When Zn on Mg's site in MgZn7Se8 (space group F-43m) (in the growth that favours it most) is calculated with r2SCAN with HSE06 band edges (remark: Its formation energy is below zero at every Fermi level, so either the crystal takes up this defect in bulk, or a competing phase that would limit it isn't listed), the formation energy with Fermi level in mid gap is -0.12 eV.

When the (111) face of A15 Cr₃Ir (outermost layer Ir, subsurface 3 Cr) is calculated with r2SCAN meta-GGA, the work function is 4.19 eV.

When rhombohedral Ca3 Ge1 I8 (space group #166) is calculated with HSE06 hybrid DFT, the calculated layer band gap is 3.72 eV.

When the (112) surface of Sr3SiO5 (space group I4/mcm) (ending in half a plane of Sr over O, from the bulk band edges) is calculated with r2SCAN meta-GGA, the ionization potential is 2.65 eV.

When the (100) surface of L10 PdZn (space group P4/mmm) (ending in half a plane of Zn over Pd) is calculated with r2SCAN meta-GGA, the surface energy is 1.65 J/m².

When dilute-limit Al incorporation in tetragonal Mo1 N1 Ta1 (space group #129) is calculated with r2SCAN meta-GGA (remark: it replaces Ta; with a chemical potential of -1.63 eV for the replaced atom), the heat of solution from its element is -0.52 eV.

When interstitial O in tetragonal O4 Si1 Zn2 (space group #122) is calculated with HSE06 hybrid DFT (remark: further charges may be stable), the transition level above valence band (+1/0) is 1.22 eV, the transition level below conduction band (+1/0) is 3.52 eV, the transition level above valence band (0/-2) is 3.34 eV and the transition level below conduction band (0/-2) is 1.40 eV.

We ran r2SCAN with HSE06 band edges on O on Te's site in BeTe (space group F-43m) and found that its transition level above valence band (0/-2) is 1.45 eV and its transition level below conduction band (0/-2) is 1.24 eV.

We ran r2SCAN+rVV10 on the (110) surface of Hg3ZnS4 (space group P-43m) (ending in HgZnS2 over S and, on the other side, ending in S over 2 Hg) and found that its mean surface energy is 0.43 J/m² and its mean tensile surface stress averaged over directions is 0.2 N/m.

When S at the O position in Gd2S3-type Y₂O₃ (space group #62) (on the 4c site with fractional coordinates (0.03, 0.25, 0.39)) is calculated with DD-RSH-CAM (remark: further charges may be stable), the transition level above valence band (+4/+2) is 2.00 eV, the transition level below conduction band (+4/+2) is 3.38 eV, the transition level above valence band (+2/0) is 2.14 eV and the transition level below conduction band (+2/0) is 3.24 eV.

We ran r2SCAN meta-GGA on the (100) face of half-Heusler HfRuSb (outermost layer Ru, subsurface HfSb and, on the other side, outermost layer HfSb, subsurface Ru) and found that its mean surface energy is 1.60 J/m² and its mean tensile surface stress averaged over directions is 2.5 N/m.

When dilute-limit Cu incorporation in L12 Fe₃Ga is calculated with r2SCAN meta-GGA (remark: it replaces Fe), the heat of solution at saturation is 0.38 eV and the change of volume is 0.6 Å³ per solute atom.

When the (011̄2) face of rhombohedral As2 Ba1 Co2 O8 (space group #148) (outermost layer O, subsurface Co) is calculated with r2SCAN+U, the tensile surface stress averaged over directions is 0.7 N/m.

We ran RPA+ on HSE06's orbitals on diffusion of interstitial W in zinc-blende AlAs (charge state 0) (remark: At the highest saddle the closed shell isn't the lowest electronic state; If the spin changes on the way, to 2 unpaired electrons, the barrier in r2SCAN could be as low as 2.65 eV) and found that its migration barrier (in all three dimensions) is 2.99 eV.

We ran r2SCAN with HSE06 band edges on Co at the Al position in wurtzite AlN and found that its zero phonon line (electron capture at charge 0) is 3.09 eV, its relaxation energy (electron capture at charge 0) is 0.60 eV, its mean phonon energy (electron capture at charge 0) is 88 meV, its lower bound on the Huang Rhys factor (electron capture at charge 0) is 6.7, its classical barrier to nonradiative capture (electron capture at charge 0) is 2.62 eV and its emission peak if radiative (electron capture at charge 0) is 2.50 eV.

When S on the Se site in monoclinic Cu2 In2 S3 Se1 (space group #5) (growth conditions most conducive to defect formation) is calculated with r2SCAN with HSE06 band edges, the formation energy with Fermi level in mid gap is -0.01 eV.

We ran r2SCAN with HSE06 band edges on Sr on the Y site in CaFe2O4-type SrY₂O₄ (on the 4c site with fractional coordinates (0.08, 0.25, 0.39)) (remark: further charges may be stable) and found that its emission width at 300 K (electron capture at charge 0) is 0.60 eV.

We ran DD-RSH-CAM on an interstitial H atom in clinopyroxene MgGeO₃ (space group #15) and found that its transition level above valence band (+1/-1) is 5.56 eV and its transition level below conduction band (+1/-1) is 1.07 eV.

As measured, C1 Cu1 N1 S1 (beta-C1 Cu1 N1 S1, P63mc) has an ionisation energy of 5.72 eV (film, synchrotron photoelectron spectroscopy). When the (213̄0) face of hexagonal C1 Cu1 N1 S1 (space group #186) (outermost layer C1 Cu1 N1 S1, subsurface C1 Cu1 N1 S1, from the bulk band edges) is calculated with HSE06 hybrid DFT, the ionization potential is 5.54 eV.

We ran r2SCAN with HSE06 band edges on P on the Ga site in chalcopyrite GaAs₀.₅P₀.₅ (growth conditions most conducive to defect formation) and found that its formation energy with Fermi level at valence band top (charge +2) is 0.43 eV, its formation energy with Fermi level at valence band top (charge +1) is 1.17 eV, its formation energy with Fermi level at valence band top (charge 0) is 2.14 eV, its formation energy with Fermi level at valence band top (charge -1) is 3.76 eV, its formation energy with Fermi level at valence band top (charge -2) is 5.64 eV and its formation energy with Fermi level at valence band top (charge -3) is 8.25 eV.

When an interstitial H atom in orthorhombic Sc₂W₃O₁₂ is calculated with r2SCAN with HSE06 band edges, the transition level above valence band (+1/-1) is 4.37 eV and the transition level below conduction band (+1/-1) is 1.38 eV.

When a vacant Al site in tetragonal ordered In₀.₅Al₀.₅P (space group #122) is calculated with r2SCAN with HSE06 band edges, the unpaired electrons (charge +3) is 0.00, the unpaired electrons (charge +1) is 0.00, the unpaired electrons (charge -1) is 0.00, the unpaired electrons (charge -2) is 1 and the unpaired electrons (charge -3) is 0.00.

When the (101) face of tetragonal ordered In₀.₅Ga₀.₅N (space group #122) (outermost layer half a layer of N, subsurface In, from the bulk band edges) is calculated with HSE06 hybrid DFT, the electron affinity is 4.54 eV.

We ran r2SCAN meta-GGA on the (001) face of tetragonal Ga3 La4 Zn1 (space group #139) (outermost layer half a layer of ZnGa, subsurface 2 La) and found that its surface energy is 1.08 J/m².

When the (110) surface of Cd4TeSeS2 (space group I-42m) (ending in Cd over 2 S, from the bulk band edges) is calculated with HSE06 hybrid DFT, the ionization potential is 6.06 eV.

We ran r2SCAN meta-GGA on the (Co_Ge + Ge_Co) defect complex in orthorhombic Co1 Ge2 La1 (space group #63) (charge: 0) and found that its energy to exchange two nearby atoms is 0.84 eV.

We ran HSE06 hybrid DFT on the (001) surface of CdZnS2 (space group I-42d) (ending in Zn (out of CdZn) over 2 S, from the bulk band edges) and found that its ionization potential is 6.39 eV.

When the (101) face of tetragonal C4 Sc1 Ta4 (space group #87) (outermost layer Ta, subsurface C and Ta) is calculated with r2SCAN meta-GGA, the tensile surface stress averaged over directions is 0.3 N/m.

We ran r2SCAN meta-GGA on the (210) face of orthorhombic B1 Co2 (space group #62) (outermost layer B, subsurface Co) and found that its outer atoms move out from slab middle (B) is -0.17 Å.

Experiment gives NiTe2 (P-3m1) a work function of 4.5 eV (single crystal, (0001) face, 300 K, low-energy cutoff in two-photon photoemission). When the (01-11) surface of 1T-NiTe2 (space group P-3m1) (ending in Te over Ni) is calculated with r2SCAN+rVV10, the work function is 4.87 eV.

When Sn at the In position in 2H-InAs is calculated with HSE06 hybrid DFT, the transition level above valence band (+1/0) is 0.47 eV and the transition level below conduction band (+1/0) is 0.00 eV.

We ran r2SCAN meta-GGA on a neutral Cu vacancy in PrCuSi (space group P63/mmc) (Cu-rich) and found that its defect formation energy is 1.23 eV.